First-principles data

Compound  Space group  Method  Result  measured
scandium indium aluminum nitride ScInAl2N4  #156  PET-OMat-S (machine-learned potential)  modulus of rigidity (Hill average) 74.52 GPa; isotropic Young's modulus in the Voigt–Reuss–Hill (VRH) scheme 192.1 GPa; c11 255.3 GPa; c12 98.65 GPa; c13 97.23 GPa; c33 269.7 GPa  -
C10H20N6NiO8S2  #2  rVV10  lattice constant a 6.387 angstrom; cell length b 8.330 angstrom; unit-cell edge length c 8.935 angstrom; ρ 1.846 g/cm³; mean NN distance 1.165 angstrom; smallest first-neighbour distance of sulfur 1.735 angstrom  a = 6.389, b = 8.488, c = 8.948 Å (293 K, X-ray diffraction, on the paper's own axes)